According to r2SCAN meta-GGA, Cd2Mg2STe3 [#8] has a lowest optical phonon at the zone centre (negative if imaginary) of 34.15 cm⁻¹, a mean electronic relative permittivity of 5.768 and a long-wavelength refractive index (mean over directions) of 2.402.
At the r2SCAN meta-GGA level, rutile-type ZrO2 [P42/mnm] shows a lowest optical phonon at the zone centre (negative if imaginary) of 119.8 cm⁻¹, a mean lattice thermal conductivity at 300 K of 18.75 W/(m K), a lattice thermal conductivity across the c axis at 300 K of 16.90 W/(m K), a lattice thermal conductivity along the c axis at 300 K of 22.46 W/(m K) and a mean lattice thermal conductivity at 300 K with a single isotope of each element of 19.03 W/(m K). In the lab, ZrO2 (cubic, Fm-3m) shows a thermal conductivity of 2.09 W/(m K) (ceramic, approximate). In the lab, ZrO2 (phase not stated) shows a thermal conductivity of 2.09 W/(m K) (ceramic, 293 K, 3-10% porosity) and a thermal conductivity of 2 W/(m K) (ceramic, stabilised).
At the SevenNet-l3i5 (machine-learned potential) level, CsIrSe2 [#166] shows a lowest optical phonon at the zone centre (negative if imaginary) of 49.67 cm⁻¹.
At the r2SCAN meta-GGA level, GaIn4Sb5 [#44] shows a lowest optical phonon at the zone centre (negative if imaginary) of 37.82 cm⁻¹, a mean lattice thermal conductivity at 300 K of 10.70 W/(m K) and a mean lattice thermal conductivity at 300 K with a single isotope of each element of 10.76 W/(m K).
At the DFT (PBEsol) level, Al2Hf6Pt [#189] (-3% biaxial strain parallel to (11-20)) shows a lowest optical phonon at the zone centre (negative if imaginary) of 78.64 cm⁻¹.
According to DFT (PBEsol), Cd2Mg2S3Te [#160] has a lowest optical phonon at the zone centre (negative if imaginary) of 25.40 cm⁻¹, a mean lattice thermal conductivity at 300 K of 4.068 W/(m K), a lattice thermal conductivity across the c axis at 300 K of 5.292 W/(m K) and a mean lattice thermal conductivity at 300 K with a single isotope of each element of 4.170 W/(m K).
According to DFT (PBEsol), BaCdOSe [#186] has a lowest optical phonon at the zone centre (negative if imaginary) of 39.78 cm⁻¹, a mean electronic relative permittivity of 5.702, a long-wavelength refractive index (mean over directions) of 2.388 and a birefringence (extraordinary less ordinary index) of -0.288.
According to DFT (PBEsol), VFeCoGe [F-43m] has a lowest optical phonon at the zone centre (negative if imaginary) of 201.1 cm⁻¹.
According to r2SCAN meta-GGA, AlAs3Ga2 [#21] has a lowest optical phonon at the zone centre (negative if imaginary) of 79.84 cm⁻¹, a mean lattice thermal conductivity at 300 K of 31.58 W/(m K) and a mean lattice thermal conductivity at 300 K with a single isotope of each element of 32.07 W/(m K).
According to DFT (PBEsol), OY2 [#186] has a lowest optical phonon at the zone centre (negative if imaginary) of 33.27 cm⁻¹.
At the r2SCAN meta-GGA level, CaCo2Zr2 [#139] shows a lowest optical phonon at the zone centre (negative if imaginary) of 114.2 cm⁻¹.
According to MACE-MPA-0 (machine-learned potential), Be4OSe3 [#38] has a lowest optical phonon at the zone centre (negative if imaginary) of -461.7 cm⁻¹.
At the r2SCAN meta-GGA level, PSiTa [#129] shows a lowest optical phonon at the zone centre (negative if imaginary) of 98.50 cm⁻¹.
According to PET-OMAD-S (machine-learned potential), GeNb3C3Sn [R3m] has a lowest optical phonon at the zone centre (negative if imaginary) of 42.32 cm⁻¹.
At the DFT (PBEsol) level, BiCdNa [#216] shows a lowest optical phonon at the zone centre (negative if imaginary) of 94.93 cm⁻¹.
According to MACE-MPA-0 (machine-learned potential), FeRh2In [P4/mmm] (-4.5% uniaxial strain along [100]) has a lowest optical phonon at the zone centre (negative if imaginary) of 103.8 cm⁻¹.
According to SevenNet-0 (machine-learned potential), Hf3MoN [Pm-3m] has a lowest optical phonon at the zone centre (negative if imaginary) of 27.35 cm⁻¹.
According to r2SCAN meta-GGA, BiCuOSe [#129] (pressure: 6 GPa) has a lowest optical phonon at the zone centre (negative if imaginary) of 61.09 cm⁻¹, a mean lattice thermal conductivity at 300 K of 2.559 W/(m K), a lattice thermal conductivity across the c axis at 300 K of 3.086 W/(m K), a lattice thermal conductivity along the c axis at 300 K of 1.505 W/(m K) and a mean lattice thermal conductivity at 300 K with a single isotope of each element of 2.562 W/(m K). In the lab, BiCuOSe (P4/nmm) shows a thermal conductivity of 0.52 W/(m K) (298 K, lattice part, undoped, electronic part subtracted via Wiedemann-Franz). In the lab, BiCuOSe (P4/nmm) at ambient pressure shows a thermal conductivity of 1 W/(m K) (polycrystal, 298 K). In the lab, BiCuOSe (P4/nmm) at ambient pressure shows a thermal conductivity of 1.3 W/(m K) (polycrystal, 97.5% dense, 295 K, less the electrons' part, laser flash with Debye-model heat capacity).
At the DFT (PBEsol) level, AlAs2In3Sb2 [#25] (+3% [010] uniaxial strain) shows a lowest optical phonon at the zone centre (negative if imaginary) of 35.61 cm⁻¹.
At the rVV10 level, Ge3S8Sn [#12] shows a lowest optical phonon at the zone centre (negative if imaginary) of 30.57 cm⁻¹.
According to BEEF-vdW, GaPSr [#156] has a lowest optical phonon at the zone centre (negative if imaginary) of 120.3 cm⁻¹.
At the r2SCAN meta-GGA level, As4PdSr3 [#71] (+2.4% biaxial strain parallel to (001)) shows a lowest optical phonon at the zone centre (negative if imaginary) of 47.95 cm⁻¹.
At the DFT (PBEsol) level, hcp Co (under +4.5% shear between [1-100] and [0001]) shows a lowest optical phonon at the zone centre (negative if imaginary) of 150.6 cm⁻¹.
At the PET-MAD-S 1.6 (machine-learned potential) level, Al3CuIr2Zr3 [#189] shows a lowest optical phonon at the zone centre (negative if imaginary) of 120.4 cm⁻¹.
At the DFT (PBEsol) level, Be2Cd2STe3 [#115] shows a lowest optical phonon at the zone centre (negative if imaginary) of 26.25 cm⁻¹.
At the DFT (PBEsol) level, BaIrO6Rh [#149] (-0.5% [0001] uniaxial strain) shows a lowest optical phonon at the zone centre (negative if imaginary) of 86.42 cm⁻¹.
At the PET-OMAD-S (machine-learned potential) level, Cu3Sc3Se8Si [#81] (-2.4% biaxial strain parallel to (001)) shows a lowest optical phonon at the zone centre (negative if imaginary) of 11.67 cm⁻¹.
At the r2SCAN meta-GGA level, Al2AsInSb2 [#156] (with the lattice vectors of InGa2AsSb2) shows a lowest optical phonon at the zone centre (negative if imaginary) of 39.62 cm⁻¹.
According to PET-OMAD-S (machine-learned potential), HgMgS2 [#26] has a lowest optical phonon at the zone centre (negative if imaginary) of 21.21 cm⁻¹, a mean lattice thermal conductivity at 300 K of 1.428 W/(m K) and a mean lattice thermal conductivity at 300 K with a single isotope of each element of 1.444 W/(m K).
At the DFT-LDA level, HfTiSn2 [P4/mmm] shows a lowest optical phonon at the zone centre (negative if imaginary) of 99.65 cm⁻¹.
At the DFT (PBEsol) level, CaCu4In [#216] (-1.5% [001] uniaxial strain) shows a lowest optical phonon at the zone centre (negative if imaginary) of 106.1 cm⁻¹.
According to DFT (PBEsol), CCuNb2S2 [#156] (pressure: 5 GPa) has a lowest optical phonon at the zone centre (negative if imaginary) of 102.0 cm⁻¹.